DFT results

We ran r²SCAN on LaYIr3Pt in R-3m and found that its volume is 18.6 Å3/atom.
We ran r²SCAN on TiGaGe in I4_1/amd (non-spin-polarized) and found that its volume is 15.8 Å3/atom.
When bytízite (Cu3SbSe3) is calculated with r2SCAN+rVV10, the volume is 20.3 Å3/atom. As measured, it has a volume of 20.70 Å³/atom (diffraction).
When RbNbCl3 in P6_3/mmc is calculated with GGA-PBE, the volume is 27.5 Å3/atom.